Calculated properties

Ag3PO4 in P-3m1, under uniaxial strain of -0.5% in the [11-20] direction | DFT (r2SCAN) | mean atomic volume: 13.8 A^3/atom [measured: unstrained Ag3PO4 (P-43n): volume 13.68 Å³/atom (diffraction)]
VTaC2 in R-3m, in the unit cell of HfTaC2 | DFT-PBEsol | basal-plane ρλ: 9.057 10⁻¹⁶ Ω m² | (ρλ)_c: 14.48 10⁻¹⁶ Ω m²